ZrNiGa [No. 189] was studied in DFT (PBEsol), where its volume per atom equals 15.2 Å^3/atom.
Within DFT (PBEsol), rock salt LuTe [No. 225] is found to have a bulk modulus K of 74 GPa.
Ta$_{2}$NbRu(110) [No. 225] was studied in r2SCAN meta-GGA (remark: on (110), with the saddle 0.53 eV below the gas), where its DFT-r2SCAN reaction barrier for H$_{2}$O dissociation starting from the free molecule and clean surface equals 0.00 eV.
Within r2SCAN+rVV10, CrTi$_{3}$Te$_{8}$ [No. 12] is found to have an exfoliation energy of 21.8 meV/Å².
Within r2SCAN meta-GGA, v$_{O}^{×}$ in corundum-type Ga$_{2}$O$_{3}$ is found to have a total magnetic moment difference (cell with one vacancy minus perfect cell) of 0.00 Bohr magnetons.
Within r2SCAN+rVV10, BaBi$_{2}$ [No. 63] is found to have a volume per atom of 36.7 Å^3/atom.
Within r2SCAN meta-GGA, Sm(IO$_{3}$)$_{3}$ [No. 14] is found to have a bulk modulus K of 33 GPa.
Within r2SCAN meta-GGA, Sc$_{2}$CuSe [No. 63] is found to have a shear modulus of elasticity of 47 GPa and a Young's modulus of 119 GPa.
Th$_{2}$NiP$_{2}$ [No. 194] was studied in r2SCAN meta-GGA, where its bulk modulus K equals 136 GPa.
Mn$_{3}$Pd$_{7}$ [No. 65] was studied in r2SCAN meta-GGA, where its weighted surface energy γ̄ (Wulff shape) equals 1.60 J/m², its flatness of the equilibrium crystal habit equals 1.01, its elongation of the Wulff polyhedron equals 1.011, its sphericity of the Wulff shape equals 0.93 and its energy of formation of a 5 nm nanocrystal equals -0.216 eV atom⁻¹.
Within HSE06 hybrid DFT, corundum-type Mg$_{4}$Ta$_{2}$O$_{9}$ is found to have a calculated E$_{g}$^dir of 5.97 eV.
Within B3LYP, TlAg16Al8B7S32 [I-4] is found to have a formation energy from the elements of -0.65 eV atom⁻¹.
Rb$_{4}$OBr$_{2}$ [No. 139] was studied in r2SCAN+rVV10, where its shear modulus of elasticity equals 7 GPa and its Young's modulus equals 19 GPa.
Within r2SCAN+U, BaAg$_{2}$MnV$_{2}$O$_{8}$(11$\bar{2}$0) [No. 147] is found to have a surface energy per unit area of 0.72 J/m².
Within r2SCAN meta-GGA, IrGe$_{4}$(11$\bar{2}$0) [No. 152] is found to have a surface energy per unit area of 1.07 J/m².
Within r2SCANh, Mg$_{4}$Zn$_{12}$Se$_{15}$S [No. 8] is found to have a net magnetic moment μ of 0.00 μB per atom.
Within r2SCAN+rVV10, F$_{i}$ in Cu$_{3}$SbTe$_{4}$ [No. 121] is found to have a binding energy of a single interstitial F atom of 2.41 eV, a ΔV on adding one F atom of 3.5 Å^3 and a M$_{tot}$(host cell + one F atom) − M$_{tot}$(host cell) of 0.00 Bohr magnetons.
Within r2SCAN meta-GGA, pyroxene-type BiGaO$_{3}$ is found to have a bulk modulus K of 94 GPa.
Ba$_{8}$SnGe$_{7}$O$_{24}$ [No. 1] was studied in DD-RSH-CAM with spin-orbit coupling, where its calculated E$_{g}$ equals 7.22 eV.
Within r2SCAN meta-GGA, Zr$_{2}$CuGe$_{2}$ [No. 12] is found to have a shear modulus of elasticity of 81 GPa and a Young's modulus of 204 GPa.
Ca(OH)Cl [No. 186] was studied in HSE06 hybrid DFT, where its calculated E$_{g}$^dir equals 6.98 eV.
Within r2SCAN+rVV10, MgGa$_{2}$SnAs$_{4}$ [No. 82] is found to have a formation energy from the elements of -0.40 eV atom⁻¹.
V$_{Te}^{×}$ in MgCdZn$_{2}$Te$_{4}$ [No. 82] was studied in r2SCAN+rVV10, where its total magnetic moment difference (cell with one vacancy minus perfect cell) equals 0.00 Bohr magnetons.
B2 YIn [Pm-3m] was studied in r2SCAN meta-GGA, where its shear modulus of elasticity equals 23 GPa and its Young's modulus equals 62 GPa.
Within r2SCAN meta-GGA, TiV$_{2}$N [No. 139] is found to have a formation energy from the elements of -1.02 eV atom⁻¹.
Experimentally, Cu2Mo3Se4 (P-1) has a volume of 18.30 Å³/atom (173 K, diffraction). Within r2SCAN meta-GGA, Cu$_{2}$Mo$_{3}$Se$_{4}$ [No. 2] is found to have a volume per atom of 19.6 Å^3/atom.
Within the study of adsorption in the RPA (on RPBE's orbitals and structures), LaRh$_{3}$Ga$_{2}$(0001) [No. 191] (sites: 2) is found to have an energy of on-top CO relative to the most favourable alternative site in the random-phase approximation of 0.28 eV.
Within r2SCAN+U, double perovskite Ba$_{2}$MnMoO$_{6}$ is found to have a density of 6.28 g/cc and a signed distance to the hull of all other phases (positive above) of -37 meV per atom.
As$_{Te}$ in Ga$_{7}$Te$_{10}$ [No. 155] was studied in the study of a defect (r2SCAN+rVV10, along one configuration coordinate), where its full width at half height of the defect luminescence band at 300 K equals 0.28 eV and its defect Huang-Rhys factor S equals 16.5.
The (0001) surface of Ir3Al4 [R-3m] was studied in r2SCAN meta-GGA, where its work function equals 4.59 eV.
Within a fit to the RPA's screening (on r2SCAN's bands), ZnGaSbTe [Pmn21] is found to have a screening wavenumber of 1.15 Å⁻¹.
Pb$_{4}$Sn$_{11}$TaTe$_{16}$(100) [No. 8] was studied in r2SCAN+rVV10, where its surface energy per unit area equals 0.39 J/m².